{"formula": "rhombohedral ZnHgMg₂Te₄", "sg": "R3m, no. 160", "xc": "r2SCAN meta-GGA", "electron effective mass [m₀]": 0.10}
{"formula": "trigonal Al₂Cu₂Ag", "sg": "P3m1, no. 156", "xc": "MS2", "DOS within ~0.2 eV of E_F [states/eV per atom]": 0.248}
{"formula": "trigonal Sn₃TiS₃Se₅", "sg": "P3m1, no. 156", "case": "+0.8% uniaxial strain along [1-100]", "xc": "r2SCAN+D3(BJ)", "remark": "doubtful; without LO-TO splitting", "ω_max(Γ) [1/cm]": 335}
{"formula": "orthorhombic Ga₅ZnHf₂", "sg": "Cmmm, no. 65", "xc": "DFT (PBEsol)", "lowest optical phonon frequency at Γ (imaginary shown as negative) [1/cm]": 12.85}
{"formula": "LiNbO3-type MgTiO3", "sg": "R3c", "case": "-1% biaxial strain in the (10-10) plane", "xc": "DFT-LDA", "average volume per atom [Å³/atom]": 10, "measured": "unstrained MgTiO3 (R-3): volume = 10.25 Å³/atom (diffraction)"}
{"formula": "monoclinic Si₂GeC", "sg": "Cm, no. 8", "xc": "AM05", "average volume per atom [Å³/atom]": 15}
{"formula": "NiAgCu3Al2", "sg": "Cm", "xc": "BEEF-vdW", "remark": "doubtful: it relaxed to a cell whose proportions differ from the given one's by over 8%", "average volume per atom [Å³/atom]": 14}
{"formula": "monoclinic HfS₂", "sg": "C2/m, no. 12", "xc": "DFT (PBEsol)", "largest normal-mode wavenumber at the simulation cell's Brillouin-zone center [1/cm]": 401.0}
{"formula": "orthorhombic Al₄InAs₃P₂", "sg": "Imm2, no. 44", "xc": "PET-OMAD-S (machine-learned potential)", "remark": "without LO-TO splitting", "ω_max(Γ) [1/cm]": 428}
{"formula": "Lu2Ge2O7", "sg": "C2/m", "xc": "DFT (PBEsol)", "B_0 [GPa]": 137}
{"formula": "trigonal CdSiTeO₆", "sg": "P312, no. 149", "xc": "LAK", "calculated lowest direct band-gap energy E_dir [eV]": 3.745}
{"formula": "hexagonal Ag₃Au₂Mg₃", "sg": "P-62m, no. 189", "xc": "DFT (PBEsol)", "B_0 [GPa]": 85}
{"formula": "KRb2Ag3Sb2", "sg": "R-3m", "xc": "r2SCAN+D3(BJ)", "E_f [eV per atom]": -0.4}
{"formula": "Cs3H2F", "sg": "Immm", "case": "+1.5% biaxial strain in the (001) plane", "xc": "SevenNet-l3i5 (machine-learned potential)", "average volume per atom [Å³/atom]": 34}
{"formula": "tetragonal Cu₄PtIr₃", "sg": "P4/mmm, no. 123", "xc": "DFT (PBEsol)", "ρ(300 K) [μΩ·cm]": 19}
{"formula": "tetragonal PtNbSi", "sg": "P4/nmm, no. 129", "xc": "HSE06 hybrid DFT", "E_f [eV per atom]": -0.8}